Calculated properties

When rhombohedral ordered Cd₀.₂Hg₀.₄Zn₀.₄Te in #160 is calculated with r²SCAN, the volumetric mass density is 6.527 g/cm^3, the mean nearest-neighbour (NN) spacing is 2.739 Å, the a-axis lattice constant is 4.504 Å, the c lattice constant is 55.72 Å and the mean distance between the tellurium site and the 4 closest atoms is 2.770 Å.
We ran GGA-PBEsol on orthorhombic ordered Ga₀.₅Al₀.₅P₀.₂₅Sb₀.₇₅ in #38 and found that its theoretical bandgap energy is 0.0 eV.
We ran HSE on hexagonal Mg₃Sc₃Cu₂ in #189 and found that its volume per atom is 21 Å³ per atom.
When Sc2O3 in R-3 is calculated with PET-OMAD-S (machine-learned potential), the volume per atom is 12 Å³ per atom. As measured, Sc2O3 (Ia-3) has a volume of 11.80 Å³/atom (diffraction).
We ran PET-OMat-S (machine-learned potential) on tetragonal Co₂HfSi₂ in #139 and found that its lowest optical-branch frequency at the BZ center (negative for an imaginary mode) is 132.2 cm-1.
When rhombohedral ordered Ca₂NBr₀.₅I₀.₅ in #166 is calculated with BEEF-vdW, the E_form is -1.4 eV atom⁻¹.
We ran GGA-PBEsol on BaTiAs2O8 in P-3 and found that its E_form is -2.1 eV atom⁻¹.
We ran r2SCAN+rVV10 on trigonal Zr₂SnS₆ in #164 and found that its volumetric mass density is 3.976 g/cm^3, its mean nearest-neighbour (NN) spacing is 2.568 Å, its a-axis lattice constant is 3.670 Å, its c lattice constant is 17.67 Å and its mean distance between the zirconium site and the 6 closest atoms is 2.565 Å.
When tetragonal Na₂CdZrO₄ in #82 is calculated with GGA-PBEsol, the Voigt–Reuss–Hill shear modulus is 18.37 GPa, the isotropic Young's modulus in the Voigt–Reuss–Hill (VRH) scheme is 50.01 GPa, the stiffness matrix element C11 is 76.18 GPa, the stiffness matrix element C12 is 49.95 GPa and the stiffness matrix element C13 is 55.26 GPa.
We ran AM05 on LaAu2AgGa2 in P-3m1 and found that its average DOS within approximately ±0.2 eV of the Fermi level is 0.527 states/eV per atom.
When orthorhombic Ag₂HgSnSe₂Te₂ in #42 is calculated with HISS+SOC (remark: doubtful), the theoretical bandgap energy is 0.4 eV.
We ran r²SCAN on monoclinic Cd₃Al₃Sb₃SO₂ in #8 and found that its average DOS within approximately ±0.4 eV of the Fermi level is 0.113 states/eV per atom, its maximum zone-centre phonon frequency ω_max of the modelled cell is 680.0 cm-1 and its mixing energy relative to CdAlSbS and CdAlSbO in the R3m structure is 4.278 meV/atom.